Calculated properties

Cu4MgTa3O12 (R3, #146), temperature: 300
functional: Boltzmann equation in PET-OMat, on a structure that the potential relaxed and DFT didn't
mean lattice thermal conductivity at 300 K by the Boltzmann equation in a learned potential: 2.57 W/(m K)
lattice thermal conductivity in its best direction at 300 K by the Boltzmann equation in a learned potential: 3.06 W/(m K)
lattice thermal conductivity in its worst direction at 300 K by the Boltzmann equation in a learned potential: 2.32 W/(m K)
ratio of the best direction's lattice thermal conductivity to the worst's at 300 K by the Boltzmann equation in a learned potential: 1.32
mean lattice thermal conductivity with one isotope of each element at 300 K by the Boltzmann equation in a learned potential: 2.58 W/(m K)
mean width of the phonons, as a share of their frequency, at 300 K by the Boltzmann equation in a learned potential: 3.39 %

ordered Sn0.5Ge0.5Se (R3m, #160)
functional: r2SCAN+rVV10
bulk modulus: 38 GPa

BaPbLa2Ga2O8 (P21, #4)
functional: r²SCAN
volume: 15.4 Å³ per atom

Mg5Hg3 (P63/mcm)
functional: r²SCAN
ratio of the second-greatest to the greatest of the three principal plasma energies: 0.90
share of sunlight that a flat surface absorbs: 19 %
transmittance of daylight through a film 10 nm thick: 18 %
plasmonic quality −ε1/ε2 at 555 nm: 1.33
reflectance at 555 nm: 79 %
contrast of the reflectance between polarisations at 555 nm: 2 points

BaGa2Ge2 (I4/mmm, #139)
functional: a learned potential, on a structure that the potential relaxed and DFT didn't
volume by a learned potential, on a structure that it relaxed and DFT didn't: 23.16 Å³ per atom
formation energy by a learned potential, on a structure that it relaxed and DFT didn't: -0.383 eV per atom
energy above rivals by a learned potential, on a structure that it relaxed and DFT didn't: 76 meV per atom

AgNbO3 (C2/m, #12)
functional: an optimally tuned hybrid with spin-orbit coupling
computed band gap: 4.20 eV
measured: AgNbO3 (phase not stated): band gap = 2.86 eV

HgIn2Te4 (P212121)
functional: r2SCAN+rVV10
volume: 35.2 Å³ per atom
measured: HgIn2Te4 (I-4): volume = 33.81 Å³/atom (diffraction)

FeCo4Ni2CuB4 (Pm)
functional: r²SCAN
density: 8.13 g/cm³
energy above competing phases: 117 meV/atom
cohesive energy: 5.26 eV/atom
states at Fermi level: 0.43 per eV per atom